Computed values

SrLa3ZnGa5 (space group Amm2) by DFT (r2SCAN) → maximum local moment m_max 0.09 μB, saturation magnetic polarisation Js 0.02 T, abs(P(EF)) 9 %
tetragonal Ga2ZrTiSe2 (gallium zirconium titanium selenide) (space group P4mm) by r2SCAN+rVV10 (remark: the magnetic order is undecided) → maximum local moment m_max 0.21 μB, saturation magnetic polarisation Js 0.00 T, abs(P(EF)) 0.0 %, energy of the lowest non-ferromagnetic order relative to the ferromagnetic state -0.7 meV per magnetic atom
CuOCl (space group Pmmn) by HSE06+D3 → maximum local moment m_max 0.98 μB, saturation magnetic polarisation Js 0.00 T, energy of the lowest non-ferromagnetic order relative to the ferromagnetic state -64 meV per magnetic atom
hexagonal ThCuSi (thorium copper silicide) (space group P63/mmc) by DFT (r2SCAN) → maximum local moment m_max 0.15 μB, saturation magnetic polarisation Js 0.09 T, abs(P(EF)) 51 %, energy of the lowest non-ferromagnetic order relative to the ferromagnetic state 10 meV per magnetic atom
tetragonal intermetallic UMg2Ru2 (space group I4/mmm) by DFT (r2SCAN) → maximum local moment m_max 1.47 μB, saturation magnetic polarisation Js 0.00 T, abs(P(EF)) 0.0 %, energy of the lowest non-ferromagnetic order relative to the ferromagnetic state -9 meV per magnetic atom
hexagonal GdHI (space group P-6m2) by DFT (r2SCAN) → maximum local moment m_max 7.04 μB, saturation magnetic polarisation Js 1.39 T, abs(P(EF)) 26 %, energy of the lowest non-ferromagnetic order relative to the ferromagnetic state 20 meV per magnetic atom
orthorhombic intermetallic Gd2Ni2In (space group Cmmm) by DFT (r2SCAN) → maximum local moment m_max 7.09 μB, saturation magnetic polarisation Js 0.00 T, abs(P(EF)) 0.0 %, energy of the lowest non-ferromagnetic order relative to the ferromagnetic state -6 meV per magnetic atom
triclinic BiCo3O6 (bismuth cobalt oxide) (space group P1) by r2SCAN+U → maximum local moment m_max 2.91 μB, saturation magnetic polarisation Js 0.42 T, energy of the lowest non-ferromagnetic order relative to the ferromagnetic state -42 meV per magnetic atom
orthorhombic BNNi2Np (space group Cmcm) by DFT (r2SCAN) (remark: the magnetic order is undecided) → maximum local moment m_max 2.87 μB, saturation magnetic polarisation Js 0.75 T, abs(P(EF)) 44 %, energy of the lowest non-ferromagnetic order relative to the ferromagnetic state 3 meV per magnetic atom
MgReF6 (space group R-3) by DFT (r2SCAN) (remark: the magnetic order is undecided) → maximum local moment m_max 1.49 μB, saturation magnetic polarisation Js 0.33 T, energy of the lowest non-ferromagnetic order relative to the ferromagnetic state 0.0 meV per magnetic atom
pyrochlore Mn2O7Tl2 by r2SCAN+U → maximum local moment m_max 2.70 μB, saturation magnetic polarisation Js 0.57 T, energy of the lowest non-ferromagnetic order relative to the ferromagnetic state 19 meV per magnetic atom [lab value: ordered moment 2.91 μB (for Mn, neutron diffraction), saturation magnetisation 0.4 T]
KNaGdNbO5 (space group P4/nmm) by DFT (r2SCAN) → maximum local moment m_max 6.90 μB, saturation magnetic polarisation Js 0.62 T, energy of the lowest non-ferromagnetic order relative to the ferromagnetic state 0.0 meV per magnetic atom
PuRh (space group Cmcm) by DFT (r2SCAN) → maximum local moment m_max 4.61 μB, saturation magnetic polarisation Js 0.00 T, abs(P(EF)) 0.0 %, energy of the lowest non-ferromagnetic order relative to the ferromagnetic state -8 meV per magnetic atom
orthorhombic Cs4NaGdO4 (cesium sodium gadolinium oxide) (space group P21212) by DFT (r2SCAN) (remark: the magnetic order is undecided) → maximum local moment m_max 6.80 μB, saturation magnetic polarisation Js 0.32 T, energy of the lowest non-ferromagnetic order relative to the ferromagnetic state 0.0 meV per magnetic atom
rhombohedral MnNa2O6Te (space group R3) by r2SCAN+U (remark: the magnetic order is undecided) → maximum local moment m_max 2.64 μB, saturation magnetic polarisation Js 0.29 T, energy of the lowest non-ferromagnetic order relative to the ferromagnetic state 0.0 meV per magnetic atom
VNi2Pd4Pt3 (space group Pm) by DFT (r2SCAN) → maximum local moment m_max 1.25 μB, saturation magnetic polarisation Js 0.12 T, abs(P(EF)) 36 %